According to HSE06, KBaInMoO6 (No. 216) has a computed minimum direct band gap of 3.68 eV.
At the r2SCAN level, NaH (P63/mmc) shows a B0 of 24 GPa. In the lab, NaH (Fm-3m) shows a bulk modulus of 19.4 GPa (powder, high-pressure X-ray diffraction).
According to r2SCAN, Y2GaSbO7 (No. 74) has a shear modulus G of 104 GPa and an E of 265 GPa.
At the r²SCAN+D4 level, LiSiS (No. 166) shows a shear modulus G of 33 GPa and an E of 83 GPa.
According to r²SCAN+rVV10, the (321) surface plane of CF4 (carbon tetrafluoride) (No. 217) has a surface energy of 0.1 J m⁻².
At the r2SCAN level, Ni5O4S (No. 194) shows a net spin moment of 0.0 μB per atom.
According to r2SCAN, the (0001) surface plane of TbAl2Ge2 (No. 164) has a work function of 4.1 eV.
According to r²SCAN+rVV10, ThTc3C (No. 221) has a shear modulus G of 106 GPa and an E of 276 GPa.